Formula	Symmetry	Case	Functional	Remark	Highest phonon wavenumber at q = 0 (without LO–TO splitting) [cm^-1]	experiment
BaFe2SnO6	P4/mmm	-	MACE-MPA-0 (machine-learned potential)	without LO-TO splitting	528	-
B3N2P	Fmm2, orthorhombic	-	GFN1-xTB (tight binding)	without LO-TO splitting	1296	-
barium bismuth gallium oxide (BaBi2Ga2O7)	R32, rhombohedral	-	MACE-MPA-0 (machine-learned potential)	without LO-TO splitting	743	-
cadmium antimonide (CdSb2)	P-3m1, trigonal	-	LDA	without LO-TO splitting	134	-
MgLa2SiSe6	R-3, rhombohedral	-	GGA-PBEsol	without LO-TO splitting	326	-
Hf-V-In compound HfV2In	P4/mmm, tetragonal	-	GGA-PBEsol	not the ground state; doubtful; without LO-TO splitting	291	-
Ag3Te6BrCl2	P1, triclinic	-	PET-OMat-S (machine-learned potential)	without LO-TO splitting	176	-
Sr3RhC3P2N	Pm, monoclinic	-	SevenNet-l3i5 (machine-learned potential)	without LO-TO splitting	1689	-
YPt2B2C	I4/mmm, tetragonal	-	HSE06	without LO-TO splitting	1387	-
Mo-Ru-Co compound Mo2RuCo5	Amm2, orthorhombic	-	MACE-MPA-0 (machine-learned potential)	without LO-TO splitting	223	-
cadmium bromide (CdBr2)	-	nanosheet, +2% uniaxial strain in its plane, at right angles to a shortest lattice vector	GGA-PBEsol	without LO-TO splitting	177	-
Ti-W-Ta-Co compound TiW2TaCo8	P3m1, trigonal	-	EAM (force field)	without LO-TO splitting	412	-
Ti-Pt-Au compound TiPt3Au2	Cmmm, orthorhombic	-	PET-OMat-S (machine-learned potential)	without LO-TO splitting	227	-
CoPtAl6	R3m	-	SevenNet-0 (machine-learned potential)	without LO-TO splitting	422	-
Ca-Ag-Sn compound CaAgSn2	P4/nmm, tetragonal	-	HSE06	without LO-TO splitting	193	-
Pt-Co-Al compound PtCo4Al5	P4/m, tetragonal	-	PET-OMat-S (machine-learned potential)	without LO-TO splitting	389	-
ScZrNi4Al2	P-6m2	-	GGA-PBEsol	without LO-TO splitting	356	-
ordered W0.25Mo0.75	P2/m, monoclinic	-	EAM (force field)	without LO-TO splitting	279	-
Ba6NiCu	P-31c	-	HSE06	without LO-TO splitting	101	-
Ta-Zr-Co-Mo compound TaZrCo4Mo2	P-4m2, tetragonal	-	PET-OMat-S (machine-learned potential)	without LO-TO splitting	236	-
Ca-Al-Sn compound Ca5Al4Sn	P4/mmm, tetragonal	-	MACE-MPA-0 (machine-learned potential)	without LO-TO splitting	221	-
Ga3PAs2	I-4m2	-	GGA-PBEsol	without LO-TO splitting	347	-
Pd4Cd3Al	I4/mmm	-	GGA-PBEsol	without LO-TO splitting	244	-
C2N2Se3	Pnma, orthorhombic	-	rVV10	without LO-TO splitting	2098	highest zone-centre phonon 2130 cm⁻¹ (powder, ATR FT-IR)
In6N4PAs	P3m1, trigonal	-	SevenNet-0 (machine-learned potential)	without LO-TO splitting	482	-
calcium titanium hydride (CaTiH4)	R-3m, rhombohedral	-	MACE-MPA-0 (machine-learned potential)	without LO-TO splitting	1439	-
InAg2Sn4	C2/m	-	HSE06	without LO-TO splitting	134	-
Mg-Sc-Fe compound MgSc2Fe	P4/mmm, tetragonal	-	GGA-PBEsol	without LO-TO splitting	284	-
cadmium strontium platinum oxide (CdSr2PtO5)	Immm, orthorhombic	-	SevenNet-0 (machine-learned potential)	without LO-TO splitting	590	-
Hg7O3Cl2	Pbcm	-	GGA-PBEsol	without LO-TO splitting	563	-
Hf-Ga-Al compound Hf3Ga3Al2	Pmmm, orthorhombic	-	HSE06	without LO-TO splitting	305	-
Co-Ag-Cu compound CoAg2Cu	P4/mmm, tetragonal	-	SevenNet-0 (machine-learned potential)	without LO-TO splitting	177	-